Calculations on the vanadium germanide V7Ge [Pm-3] with r²SCAN yield a density of 6.69 g/cm³, an energy above competing phases of -13 meV/atom, a cohesive energy of 4.78 eV/atom and a states at Fermi level of 0.88 per eV per atom. Calculations on Zn7HgTe8O32 [C2] with r2SCANh yield a computed band gap of 1.93 eV. Calculations on BiLiP4O12 [C2/c] with r²SCAN yield an electron self-trapping energy of 1.34 eV and a depth of the self-trapped electron's level of 3.11 eV. With r²SCAN, we obtain for the (102) surface of Ag16In7B8AsS32 [I-4] a surface energy of 0.35 J/m². Calculations on the (001) surface of LiTiO2 [I41/amd] (slab: large) with RPBE yield an adsorption energy of H by RPBE of 0.04 eV, an adsorption energy of N by RPBE of 2.48 eV and an adsorption energy of H less that of N by RPBE of -2.439 eV. With r2SCANh, we obtain for Zn2GeO4 [R-3] an energy of formation of -1.77 eV per atom. With r²SCAN, we obtain for a (1 1 1)-oriented surface of Mg3CuAu4 intermetallic [P4/mmm] a surface energy of 1.02 J/m². Calculations on NaEuOsH6 [F-43m] with r²SCAN yield a largest atomic moment of 6.32 μB, a magnetisation of 0.74 T, a size of the spin polarisation at Fermi level of 100 % and a lead of parallel spins over the best other order of 25 meV per magnetic atom. With DFT-LDA, we obtain for CaNi3ZnAl [P-6m2] a bulk modulus of 128 GPa. With HSE06 with spin-orbit coupling, we obtain for the actinium tin selenide Ac3SnSe2 [C2/c] a narrowing of HSE06's band gap by spin-orbit coupling of 0.00 eV. Calculations on Ni3Cu2Al intermetallic [P-3m1] with GGA-PBEsol yield a mean energy of a set of vacancies of 1.69 eV. With the study of adsorption in HSE06 (starting from r2SCAN's structures), we obtain for a (1 0 1)-oriented surface of nisbite (nickel diantimonide) an adsorption energy of H by HSE06 of 0.35 eV, an adsorption energy of Cl by HSE06 of -0.15 eV and an adsorption energy of H less that of Cl by HSE06 of 0.50 eV. Calculations on the erbium platinum sulfide Er2PtS [Cmcm] with r²SCAN yield a density of 11.03 g/cm³, an energy above competing phases of -2 meV/atom and a states at Fermi level of 0.39 per eV per atom. With GGA-PBEsol, we obtain for Sr at infinite dilution in scandium hafnium nitride ScHf3N [Pmn21] a heat of solution of Sr of 2.41 eV, a heat of solution of Sr at saturation of 2.41 eV and a change of volume by one atom of Sr of 9.5 Å³. With r2SCAN+rVV10, we obtain for bismutocolumbite (bismuth orthoniobate) a density-of-states mass of the electrons of 2.13 mₑ, a density-of-states mass of the holes of 4.11 mₑ, an electrons' least distance to the next band, among the states near their edge of 0.00 eV, an electron mass in the lightest direction of 0.94 mₑ, an electron mass in the heaviest direction of 1.59 mₑ and a distance from the electrons' edge to the other spin's of 0.00 eV. Calculations on Pr2Zn3Ge6 [Cmcm] with r²SCAN yield a volume of 19.9 Å³ per atom. In experiments on Pr2Zn3Ge6 (Cmcm), the volume is 19.79 Å³/atom (293 K, diffraction).